DFT results

Be2 Cd3 Se4 Te1 (No. 160) by r2SCAN → V/N 25.2 Å3/atom
CrSb$_2$ (chromium diantimonide) (No. 34) by PBEsol → net spin moment 0.00 Bohr magnetons per atom; vs experimental value: CrSb2 (I4/mcm): saturation moment per atom = 0.4 μB (saturation moment)